First-principles data

We ran r2SCAN-L on sulvanite-type Cu3NbS4 and found that its computed band gap is 1.7 eV. We ran revPBE on MgO and found that its highest phonon at Γ with LO-TO splitting is 666 cm⁻¹ and its LO phonon at Γ is 666 cm⁻¹. Experimentally, it has a zone-centre LO phonon of 718 cm⁻¹ (NaCl type). We ran DFT (PBEsol) on HfB2O5 (P21/c) and found that its volume is 8 Å³ per atom. When rhombohedral Na2Ta4O11 (R-3c) is calculated with BLYP, the formation energy is -2.9 eV per atom. When α-Cr is calculated with LAK, the volume is 14 Å³ per atom. In experiments on Cr (Im-3m), the volume is 11.99 Å³/atom (diffraction). We ran r2SCAN+rVV10 on Pd2HfIn (Fm-3m) and found that its cohesive energy is 5.30 eV per atom. When antifluorite K2Te is calculated with vdW-DF-cx, the lattice constant a is 8.141 Å. When it is measured, a = 8.168 Å (antifluorite). We ran PBE0 on orthorhombic BaTi4O9 (Pmmn) and found that its computed band gap is 5.2 eV. In experiments on it, the band gap is 3.7 eV. When monoclinic Bi2CdS4 (C2/m) is calculated with vdW-DF-cx, the formation energy is -0.5 eV per atom. When tetragonal TlS (I4/mcm) is calculated with HSE06, corrected for spin-orbit coupling, the computed band gap is 1.4 eV. In the lab, it shows a band gap of 0.9 eV. We ran PET-MAD, Reuss's bound at 300 K, on a structure that the potential relaxed and DFT didn't on orthorhombic OsB2 and found that its bulk modulus is 265 GPa. In experiments on it, the bulk modulus is 365 GPa (X-ray diffraction under pressure). When Zr2InC MAX phase is calculated with DFT (PBEsol), the formation energy is -0.8 eV per atom. When tetragonal HfAg (P4/nmm) is calculated with DFT (r2SCAN), the volume is 19 Å³ per atom. We ran LAK on kagome Fe3Sn2 (R-3m) and found that its volume is 18 Å³ per atom. We ran PBE0 on cubic CeO2 and found that its volume is 13 Å³ per atom. Measurements on it find a volume of 13.18 Å³/atom (298 K, diffraction). When trigonal Na2SO3 (P-3) is calculated with PBE+D3, the computed least direct gap is 5.17 eV. When paraelectric CsH2PO4 is calculated with BEEF-vdW, the bulk modulus is 20 GPa. We ran hybrid DFT (HSE06) on monoclinic Bi2Hg3S2Cl8 (C2/m) (r2SCAN+rVV10 optimized structure) and found that its computed least direct gap is 4.12 eV. Experimentally, it has a band gap of 3.26 eV (optical measurement). When vacancy-ordered double perovskite Cs2TeBr6 (Fm-3m) is calculated with vdW-DF-cx, the lattice constant a is 10.874 Å. Measurements on Cs2TeBr6 (Fm-3m) find a = 10.888 Å (diffraction). We ran optB88-vdW on Ti2SnC MAX phase and found that its formation energy is -0.8 eV per atom. We ran r2SCAN+D3 on monoclinic W18O49 (P2/m) and found that its spin moment of W is 0.00 μB. We ran vdW-DF2 on cubic GdRh (Pm-3m) and found that its spin moment of Gd is 6.95 μB and its spin moment of Rh is 0.11 μB. We ran rev-vdW-DF2 on tetragonal Co2B (I4/mcm) and found that its volume is 9 Å³ per atom. In experiments on Co2B (I4/mcm), the volume is 8.85 Å³/atom (diffraction). When inverse spinel NiFe2O4 (Imma) is calculated with DFT (PBEsol) (remark: in the model cell's axes, which needn't be the real crystal's), the elastic constant C11 is 268 GPa, the elastic constant C12 is 136 GPa, the elastic constant C13 is 145 GPa, the elastic constant C33 is 260 GPa, the elastic constant C44 is 63.0 GPa and the elastic constant C66 is 51.8 GPa. We ran r2SCAN+rVV10 on tetragonal LiBa4Ga5Se12 (P-421c) and found that its computed least direct gap is 2.43 eV. When cubic OsTe2 (Pa-3) is calculated with r2SCAN+D3, the formation energy is -0.2 eV per atom. We ran B3LYP on cubic HoPt3 (Pm-3m) and found that its lattice constant a is 4.147 Å. Experiment gives it a = 4.058 Å (ordered Cu3Au type). When hexagonal Pd2Ge (P-62m) is calculated with AM05, the lattice constant a is 6.738 Å and the lattice constant c is 3.343 Å. In the lab, it shows a = 6.712, c = 3.408 Å (Fe2P type). We ran revTPSS on orthorhombic Mo2BC (Cmcm) and found that its volume is 10 Å³ per atom. We ran rev-vdW-DF2 on L12 FePd3 and found that its lattice constant a is 3.861 Å. As measured, it has a = 3.849 Å. When Mo5Ge3 (P63/mcm) is calculated with vdW-DF2, the magnetic moment is 0.0 μB per atom. We ran PBE+D3 on D8₈ Mn5Si3 and found that its lattice constant a is 6.705 Å and its lattice constant c is 4.589 Å. When it is measured, a = 6.91, c = 4.81 Å (hexagonal D8_8, 300 K).